formula & symmetry & system & theory & result & experiment \\
\hline
Cs2AgVTe4 & Fddd & - & HSE & calculated minimum direct energy gap 1.72 eV; calculated electronic band gap E_g with SOC included 1.37 eV & - \\
double perovskite La2MgTiO6 & - & - & HSE & heat of formation -3.40 eV atom⁻¹ & - \\
BAs & P63mc & - & HSE & calculated bandgap 1.90 eV & BAs (cubic (zinc blende), F-43m): band gap = 1.82 eV (single crystal, 300 K, UV-visible absorption) \\
Hf3HgC2 & P63/mmc & - & r²SCAN & mass per unit volume 13.44 g cm⁻³; energy relative to competing phases -10 meV/atom; E_coh 6.66 eV atom⁻¹; DOS at E_F 0.25 per eV per atom & - \\
BeAu2O3(OH)F & Cmcm & - & r2SCAN+rVV10 & mass per unit volume 7.35 g cm⁻³; energy relative to competing phases 43 meV/atom; E_coh 4.07 eV atom⁻¹ & - \\
Pt3PbSn5 & P4/nmm & - & r²SCAN & total magnetic moment per atom 0.00 μB/atom & - \\
LuWO4 & P2/c & - & r2SCAN+U & bulk modulus B 177 GPa & - \\
CoPt2Zn & I4/mmm & - & r²SCAN & largest local moment 2.13 μ_B; volume magnetization μ_0M 0.49 T; absolute value of the spin polarization at E_F 30 %; energy change from FM to the most stable non-FM ordering 30 meV per magnetic atom & - \\
SnSO4 & Pnma & - & r²SCAN & mass per unit volume 3.99 g cm⁻³; energy relative to competing phases 39 meV/atom; E_coh 4.36 eV atom⁻¹ & density = 4.15 g/cm³ (experimental, not X-ray) \\
Hg2CdSe3 & Cc & - & HSE06 with spin-orbit coupling & HSE06 direct–fundamental gap difference including SOC 0.00 eV; E_g(HSE06) − E_g(HSE06+SOC) 0.12 eV & - \\
KMn7Pt24 & Pm-3m & - & r²SCAN & total magnetic moment per atom 1.00 μB/atom & - \\
ferroelectric perovskite CdTiO3 & Pna21 & interstitial H atom & the study of a defect (r2SCAN, against HSE06's band edges) & E_f(defect) at E_F = (E_V + E_C)/2 for the most favorable chemical potentials 0.27 eV & - \\